| compound | space group | system | expt. | functional | mean atomic volume [Å³/atom] |
|---|---|---|---|---|---|
| BiIO2Sr | Cmcm, No. 63 | -1% uniaxial strain parallel to [100] | unstrained BiIO2Sr (Cmcm): volume 22.80 Å³/atom (diffraction) | PET-OMAD-S (machine-learned potential) | 22 |